Computed values

## orthorhombic LaPdIn$_2$Si (Imm2)
TM results
volume per atom: 21.6 Å3/atom

## Cu2CdSnS2TeSe (P1)
MACE-MPA-0 (machine-learned potential) results
volume per atom: 24.8 Å3/atom

## 3R-WS2 (R3m)
LDA results
volume per atom: 17.1 Å3/atom
observed: volume = 17.74 Å³/atom (diffraction)

## trigonal MgScCu$_2$Ga$_2$ (P$\bar{3}$m1)
BEEF-vdW results
volume per atom: 16.7 Å3/atom

## orthorhombic IrAsTe (Pmn2$_1$), +2% isotropic strain within the (100) plane
HSE06 results
volume per atom: 20.9 Å3/atom

## cubic Ba$_2$AlTaO$_6$ (Fm$\bar{3}$m)
MACE-MPA-0+D3(BJ) (machine-learned potential) results
volume per atom: 12.8 Å3/atom

## rhombohedral Lu$_2$AsBi (R$\bar{3}$m), -1.2% isotropic strain within the (0001) plane
CHGNet 0.3.0 (machine-learned potential) results
remark: doubtful: it relaxed to a cell whose proportions differ from the given one's by over 8%
volume per atom: 26.3 Å3/atom

## triclinic NbS$_2$F$_2$ (P$\bar{1}$), under 1 GPa pressure
rVV10 results
volume per atom: 16.5 Å3/atom

## orthorhombic SrPb$_4$Se$_2$S$_3$ (Immm)
r2SCAN+rVV10+SOC results
volume per atom: 27.5 Å3/atom

## Ag7Sn (Fm-3m), +1% biaxial strain in the (111) plane
GFN1-xTB (tight binding) results
volume per atom: 18.4 Å3/atom

## tetragonal Ti$_3$In$_2$Al (P4/mmm)
r2SCAN results
volume per atom: 18.0 Å3/atom

## CsNaSe (P42/mmc)
PBEsol results
volume per atom: 39.5 Å3/atom
observed: CsNaSe (P4/nmm): volume = 33.56 Å³/atom (diffraction)

## trigonal HgSe (P3$_2$21), uniaxial [1$\bar{1}$00] strain of -0.75%
HSE06 results
volume per atom: 29.3 Å3/atom
observed: unstrained HgSe (F-43m): volume = 28.15 Å³/atom (diffraction)

## rhombohedral ScIn$_3$Se$_6$ (R3m)
PET-OMat-S+D3(BJ) (machine-learned potential) results
volume per atom: 24.8 Å3/atom

## alpha-Sn (Fd$\bar{3}$m), uniaxial [001] strain of +0.8%
PET-OMat-S (machine-learned potential) results
volume per atom: 36.9 Å3/atom
observed: unstrained Sn (Fd-3m): volume = 34.19 Å³/atom (diffraction)

## orthorhombic Ba$_3$SnS$_4$ (Pmm2), under 2 GPa pressure
r2SCAN+SOC results
volume per atom: 29.1 Å3/atom

## rhombohedral Al$_4$PAsSb$_2$ (R3m)
PET-MAD-S 1.6 (machine-learned potential) results
volume per atom: 25.5 Å3/atom

## tetragonal CrFe$_2$ZnN (P4/mmm)
r2SCAN results
volume per atom: 11.0 Å3/atom

## tetragonal Cd$_2$SbI (I$\bar{4}$2d)
r2SCAN results
volume per atom: 38.1 Å3/atom

## GeSi3 (Pmma), -1% uniaxial strain along [100]
PBEsol results
volume per atom: 20.5 Å3/atom

## δ-LiAlO$_2$
PBEsol results
volume per atom: 7.8 Å3/atom
observed: LiAlO2 (P41212): volume = 10.52 Å³/atom (diffraction)

## orthorhombic Pt$_3$GeSi$_2$ (C222)
OFR2 results
remark: doubtful
volume per atom: 15.9 Å3/atom

## cubic MgCu$_4$Tl (F$\bar{4}$3m)
WC results
volume per atom: 14.4 Å3/atom

## trigonal CaSiTeO$_6$ (P312)
r2SCAN results
volume per atom: 11.8 Å3/atom

## tetragonal InSn (P4/mmm), under 3 GPa pressure
PBEsol results
volume per atom: 24.8 Å3/atom

## HfZrCO (R3m)
GAM results
volume per atom: 12.7 Å3/atom

## orthorhombic TaW$_2$Si$_6$ (C222)
PBEsol results
volume per atom: 13.6 Å3/atom

## tetragonal BaSr$_3$Ni$_4$Si$_4$ (I4mm)
PBEsol results
volume per atom: 23.2 Å3/atom

## rhombohedral CsK$_2$Cu$_3$As$_2$ (R$\bar{3}$m), under 4 GPa pressure
PBEsol+D3 results
volume per atom: 21.6 Å3/atom

## rhombohedral Nb$_2$Cr$_3$Mo (R$\bar{3}$m), +0.5% isotropic strain within the (0001) plane
r2SCAN results
volume per atom: 14.7 Å3/atom

## hexagonal Ga$_5$C$_3$N (P6$_3$mc)
PET-MAD-S 1.6 (machine-learned potential) results
volume per atom: 12.2 Å3/atom

## V2Pd (Fd-3m)
MEAM (force field) results
volume per atom: 13.9 Å3/atom